Simulation summary

At the r²SCAN level, rhombohedral GaCuS2 (R-3m) shows a calculated lowest direct bandgap of 1.615 eV. Experimentally, GaCuS2 (chalcopyrite, I-42d) has a band gap of 2.43 eV (direct).
According to PBE, rhombohedral BaTiO3 (R3m) (+0.5% biaxial strain in the (0001) plane) has a calculated lowest direct bandgap of 2.767 eV. Measurements on unstrained BaTiO3 (P4mm) find a smallest direct gap of 3.05 eV (298 K, optical absorption).
At the PBE level, tetragonal TiSiC2 (P-4m2) (-2% biaxial strain in the (110) plane) shows a calculated lowest direct bandgap of 0.515 eV.
At the GW (G0W0 from PBEsol) level, zinc-blende CdTe (+2% biaxial strain in the (001) plane, other dimensions held) shows a calculated lowest direct bandgap of 1.131 eV. In the lab, unstrained CdTe (F-43m) shows a band gap of 1.44 eV (298 K).
According to PBEsol, vacancy-ordered double perovskite Rb2SnCl6 (Fm-3m) has a calculated lowest direct bandgap of 2.438 eV. In the lab, it shows an optical gap of 4.42 eV (powder, diffuse reflectance).
According to r2SCAN+D3(BJ), wurtzite ZnSe (P63mc) has a calculated lowest direct bandgap of 2.026 eV. Measurements on it find a band gap of 2.8 eV (wurtzite, 300 K, direct).
At the HSE06@PBE level, rock-salt SrSe (Fm-3m) shows a calculated lowest direct bandgap of 3.718 eV. As measured, it has a smallest direct gap of 4.47 eV (single crystal, optical spectra).
According to PBE+D4, rock-salt MgO has a calculated lowest direct bandgap of 4.687 eV. As measured, it has a band gap of 7.7 eV (direct, optical).
At the GW (G0W0 from PBE) level, tetragonal LiRbS (P4/nmm) shows a calculated lowest direct bandgap of 4.687 eV.
According to PW91, cubic NiK2F6 (Fm-3m) has a calculated lowest direct bandgap of 1.833 eV.
At the HSE03 level, InGaAlP3 (P3m1) shows a calculated lowest direct bandgap of 1.792 eV.
At the HSE06@PBE level, tetragonal HgNa2O2 (I4/mmm) (-1.5% biaxial strain in the (001) plane) shows a calculated lowest direct bandgap of 3.159 eV.
According to PBE0@PBE, rock-salt CaO (Fm-3m) (+1.6% uniaxial strain along [111]) has a calculated lowest direct bandgap of 6.746 eV. As measured, unstrained CaO (NaCl type, Fm-3m) has a smallest direct gap of 6.88 eV (single crystal, 2 K, direct gap at X point).
At the HSE06@PBE level, Ga3AlP4 (P-4m2) (on the lattice of Ga3AlAs4) shows a calculated lowest direct bandgap of 1.949 eV.
According to PBEsol, orthorhombic InI (Cmcm) has a calculated lowest direct bandgap of 0.937 eV.
At the PBEsol level, rhombohedral Ga2S3 (R-3c) shows a calculated lowest direct bandgap of 0.775 eV. In experiments on Ga2S3 (Cc), the band gap is 2.8 eV.